Benchmark for ThNF (R-3m)

Lattice constant a: measured: 4.009 Å | calculated: HSE06 3.997 Å; r²SCAN 4.008 Å
Band gap: measured: 3.0 eV (approximate experimental value) | calculated: GGA-PBEsol 2.19 eV; r2SCAN+SOC 2.55 eV; r2SCAN+D3(BJ) 2.59 eV; DD-r2SCANH with spin-orbit coupling 3.88 eV; r²SCAN 2.58 eV; DD-RSH-CAM 3.97 eV; TPSS 2.28 eV; TASK 3.16 eV; HSE06 3.29 eV; PBEsol+SOC 2.11 eV; r2SCAN+D4 2.58 eV; sX-LDA 2.89 eV; an optimally tuned hybrid with spin-orbit coupling 3.56 eV; optPBE-vdW 2.31 eV
Lattice constant c: measured: 20.239 Å; 20.229 Å | calculated: HSE06 20.31 Å; r²SCAN 20.32 Å